ZrTa2Fe3 (P4/mmm), -1.2% biaxial strain in the (001) plane; AM05; cell volume per atom: 14.2 Å^3/atom
hexagonal LaF3 (P6_3/mmc, hexagonal); PBEsol; cell volume per atom: 13.4 Å^3/atom; vs measured: volume = 13.70 Å³/atom (diffraction)